WC run on PtPd₂Te₃Se₃ (#156), (112̄0) surface plane, 7.8 Å film finished: near-Fermi-level density of states (DOS, window half-width ≈ 0.2 eV) = 0.445 states/eV per atom
PBEsol run on IrAu₈ intermetallic (#139) finished: elastic constant C33 = 208.6 GPa, elastic constant C44 = 39.70 GPa, isotropic Poisson ratio (VRH) = 0.436
HISS run on hafnium platinum selenide Hf₆PtSe₂ (#189) finished: near-Fermi-level density of states (DOS, window half-width ≈ 0.2 eV) = 0.352 states/eV per atom
r2SCAN run on HfAsP (#129), (100) surface plane, 14.3 Å film finished: near-Fermi-level density of states (DOS, window half-width ≈ 0.2 eV) = 0.303 states/eV per atom
r2SCAN run on TiPdAu intermetallic (#107), (100) surface plane, 8.3 Å film finished: near-Fermi-level density of states (DOS, window half-width ≈ 0.2 eV) = 0.981 states/eV per atom
LDA run on vanadium antimonide V₅Sb₄ (#87), molybdenum substituting for vanadium (12-fold site), 1 in 15 (remark: doubtful: it includes the strain energy of another functional's geometry) finished: energy of substitution = -0.03 eV
r2SCAN run on Pt₇Ag₅ intermetallic (#10), neutral platinum vacancy (next to 7 Ag and 5 Pt), 24-atom cell finished: near-Fermi-level density of states (DOS, window half-width ≈ 0.4 eV) = 0.764 states/eV per atom
PBEsol run on FePt3 (P63/mmc), neutral Pt vacancy, 24-atom cell (remark: doubtful) finished: total magnetic moment per cell = 24.56 Bohr magnetons
LAK run on tin tungsten molybdenum sulfide SnWMoS₆, free-standing 2D crystal finished: CBM depth below vacuum = 5.41 eV
PBEsol run on TmZnSn₂ intermetallic (#129), (100) surface plane, 4.4 Å film finished: vacuum work function = 3.61 eV
HSE06 run on YPd9In2 (P4/mmm), neutral Pd vacancy (site 2 of 4), 24-atom cell finished: near-Fermi-level density of states (DOS, window half-width ≈ 0.4 eV) = 0.365 states/eV per atom
optPBE-vdW run on zirconium sulfide Zr₂S₃ (#163), neutral zirconium vacancy (site 1 of 3), 40-atom cell, S-rich (remark: doubtful: it includes the strain energy of another functional's geometry) finished: E_form = -1.58 eV
TM run on nickel chromium titanium oxide NiCr₂TiO₆ (#146), bismuth substituting for titanium, 1 in 4 finished: total magnetic moment per cell = 15 Bohr magnetons, largest on-site spin moment = 2.757 Bohr magnetons
r2SCAN run on Sn7Ge9 (P1), neutral Sn-on-Ge antisite (site 8 of 9), 32-atom cell, Sn-rich finished: E_form = -0.01 eV
HISS+SOC run on lead mercury sulfide Pb₂HgS₃ (#12), (100) surface plane, 6.0 Å film finished: theoretical band-gap energy = 0.49 eV
r2SCAN run on A15 iron (#223), neutral lattice vacancy (12-fold site), 32-atom cell, from the pure elements finished: E_form = 2.08 eV
HSE06 run on D019 Co₃Pt (#194), (0001) surface plane, 8.2 Å film finished: theoretical band-gap energy = 0.00 eV
r2SCAN+SOC run on Zn₁₅In intermetallic (#187), gold substituting for zinc (site 3 of 5), 1 in 45 (remark: doubtful: it includes the strain energy of another functional's geometry) finished: energy of substitution = -0.65 eV
PBEsol run on PtAgCu₂ intermetallic (#166), (112̄0) surface plane, 6.8 Å film finished: vacuum work function = 4.60 eV
MACE-MPA-0 (machine-learned potential) run on vanadium tin sulfide VSnS₄ (#74), (110) surface plane, 9.8 Å film finished: γ_surf = 0.20 J/m^2
HSE06 run on Lu2Si2O7 (P41212), neutral O vacancy (site 4 of 4), 44-atom cell finished: theoretical largest spacing between adjacent energy levels near the Fermi level = 4.345 eV, theoretical E_gap (HOMO-LUMO) = 4.345 eV; vs expt.: undoped Lu2Si2O7 (C2/m): optical gap 7.15 eV (10 K, exciton peak in synchrotron VUV luminescence excitation)
SevenNet-l3i5 (machine-learned potential) run on In7GaP5As3 (P3m1), neutral In vacancy (site 2 of 7), 48-atom cell, from the pure elements finished: E_form = 2.31 eV
vdW-DF3-opt1 run on Ag₂HgSiS₃Te (#8), (010) surface plane, 7.9 Å film finished: CBM depth below vacuum = 4.58 eV
HSE06 run on strontium chromium nitride Sr₂CrN₃ (#2) finished: theoretical largest spacing between adjacent energy levels near the Fermi level = 1.945 eV, theoretical E_gap (HOMO-LUMO) = 1.945 eV
r2SCAN run on MgYNiCu intermetallic (#216), (110) surface plane, 6.9 Å film finished: vacuum work function = 3.38 eV
BEEF-vdW run on strontium platinum hydride Sr₂PtH₄ (#139), neutral hydrogen vacancy (1-fold site), 35-atom cell finished: total magnetic moment per cell = 0.999 Bohr magnetons, largest on-site spin moment = 0.278 Bohr magnetons
HSE06 run on In₂Ga₂PAs₃ (#5), neutral gallium vacancy, 32-atom cell, from the pure elements (remark: doubtful: it includes the strain energy of another functional's geometry) finished: E_form = 4.49 eV
PBEsol run on MoIr5 (C2/m) finished: bulk modulus B = 372 GPa
r2SCAN run on hafnium titanium niobium nitride HfTi₄NbN₆ (#6), neutral interstitial boron, 24-atom cell, from the pure elements finished: E_form = 5.99 eV
r2SCAN+D3(BJ) run on WSSe (#187) finished: me* = 0.42 m0
HISS run on Ga₂PAs, slab cut parallel to the (010) plane, about 14 Å thick ({11-20} on the underlying hexagonal axes), with Sb for the outermost As finished: theoretical band-gap energy = 1.35 eV
PET-OMAD-S (machine-learned potential) run on zirconium gallium antimonide Zr₅Ga₂Sb (#69), neutral zirconium-on-gallium antisite defect, 32-atom cell, from the pure elements finished: E_form = 2.24 eV